DFT results

r2SCAN meta-GGA run on TaNbO₅ (space group C2/m, No. 12) finished: V/N = 13.8 Å³ per atom
DFT-LDA run on Ta₂W₂Se₇Te (space group P3m1, No. 156) finished: computed energy band gap = 0.00 eV
rev-vdW-DF2 run on Al3Ga5N8 (space group Pmm2) finished: V/N = 13.1 Å³ per atom
GGA-PBEsol run on FeCu (space group P4/mmm) finished: E_form = 0.09 eV per atom; vs experimental value: FeCu (alloy, Fm-3m): formation enthalpy = 25.99 kJ/mol (DSC heat of decomposition into Fe and Cu)
GGA-PBE run on InPS₄ (space group I-4, No. 82), +2% uniaxial deformation along [100] finished: V/N = 26.4 Å³ per atom; vs experimental value: unstrained InPS4 (I-4): volume = 23.87 Å³/atom (diffraction)
rev-vdW-DF2 run on MoReS₂Se₂ (space group P3m1, No. 156) finished: E_form = -0.55 eV per atom
GGA-PBE run on ScYAl₂O₆ (space group R3, No. 146) finished: mass per unit volume = 4.340 g cm⁻³, average nearest-neighbor distance = 1.961 Å, lattice parameter a = 5.170 Å, unit-cell edge length c = 14.07 Å, mean distance between the yttrium site and the 6 closest atoms = 2.301 Å
GGA-PBEsol run on Mg₄Te₃S (space group Cm, No. 8) finished: directionally averaged hole effective mass (harmonic mean) = 0.495 m₀
LAK run on Mg₅STe₄ (space group R3m, No. 160) finished: CBM effective mass = 0.30 m₀
GGA-PBEsol run on HfMo₂TiO₈ (space group P2/m, No. 10) finished: net spin moment = 0.33 μB/atom
GGA-PBEsol run on GeRuSi (space group F-43m, No. 216) finished: density of states within about 0.2 eV of the Fermi energy = 0.765 states/eV per atom, ⟨v_F⟩ = 4.812 10⁵ m/s
DFT-LDA run on Cu₄Zn₄AsP₃ (space group P-43m, No. 215), biaxially strained by -3% in the (001) plane (remark: doubtful) finished: energy difference ΔE with respect to the unstrained lattice = 8.333 meV per atom
DFT-LDA run on Al3B5Sb8 (space group Pm) finished: E_form = 0.47 eV per atom
GGA-PBE run on GaYN2 (space group P3m1) (remark: doubtful) finished: ε_s = 15.1
GGA-PBEsol run on ZnCdO2 (space group P4/mmm) finished: density of states at the Fermi level = 0.056 states/eV per atom
DFT-LDA run on In5Ga3Te8 (space group C2) (remark: doubtful: it includes the strain energy of another functional's geometry) finished: E_form = -0.21 eV per atom
PET-OMat-S (machine-learned potential) run on MgCd₃Cu₂O₆ (space group P3m1, No. 156), biaxially strained by -0.8% in the (0001) plane finished: V/N = 13.9 Å³ per atom
GGA-PBE run on ScRuGe (space group P-62m, No. 189), biaxially strained by -3.6% in the (0001) plane finished: V/N = 16.0 Å³ per atom
GGA-PBEsol run on RuSi2 (space group Fm-3m), on the lattice of NiSi2 (remark: without LO-TO splitting) finished: maximum zone-center phonon frequency (no LO-TO splitting) = 368 1/cm
r2SCAN meta-GGA run on Ruddlesden-Popper Sr₂ZrO₄ (space group I4/mmm, No. 139), biaxially strained by +2.4% in the (001) plane finished: V/N = 16.0 Å³ per atom
GGA-PBE run on Fe₃PtNi (space group P4mm, No. 99) finished: V/N = 12.7 Å³ per atom
r2SCAN meta-GGA run on CrFeNiZn (space group P4mm, No. 99) finished: net spin moment = 1.77 μB/atom
r2SCAN meta-GGA run on ReMoS3Se (space group P3m1) finished: density of states within about 0.2 eV of the Fermi energy = 0.377 states/eV per atom, degree of spin polarisation around E_F = 54.01 %, maximum local spin moment = 0.679 μ_B
GGA-PBE run on Hf₃ZrC₄ (space group R-3m, No. 166), -2.25% uniaxial deformation along [0001] finished: lattice parameter a = 3.317 Å, unit-cell edge length c = 31.61 Å, mass per unit volume = 11.16 g cm⁻³, average nearest-neighbor distance = 2.321 Å, shortest C nearest-neighbour distance = 2.317 Å, maximum first-shell bond length around carbon = 2.338 Å
r2SCAN meta-GGA run on α-ZrSi finished: B_0 = 149 GPa
RPBE run on LiGaS2 (space group R3m) finished: directionally averaged hole effective mass (harmonic mean) = 0.862 m₀
GGA-PBE run on AgCu₄NiSn₂ (space group R3m, No. 160) finished: V/N = 15.3 Å³ per atom
r2SCAN meta-GGA run on HfTiS₂Se₂, two-dimensional structure, uniaxially strained by +0.5% along a shortest lattice vector finished: IP = 5.89 eV
r2SCAN meta-GGA run on Li₂MgNiF₇ (space group Imma, No. 74) finished: computed lowest unoccupied minus highest occupied band energy on the Brillouin-zone sampling grid (can exceed the band gap, 0 if smaller than 0.1 eV) = 0.16 eV
vdW-DF run on 1T-SnSe2 (space group P-3m1), -1% biaxial strain in the (0001) plane finished: computed direct band gap = 0.793 eV; vs experimental value: unstrained SnSe2 (CdI2 type, P-3m1): smallest direct gap = 1.62 eV (single crystal, 300 K, forbidden direct transitions, optical absorption edge)
MACE-MPA-0 (machine-learned potential) run on Fe₃Co₂Pt (space group P4/mmm, No. 123), biaxially strained by -2.25% in the (001) plane finished: V/N = 12.4 Å³ per atom
PW91 run on LuAuGe (space group P6₃mc, No. 186) finished: computed energy band gap = 0.00 eV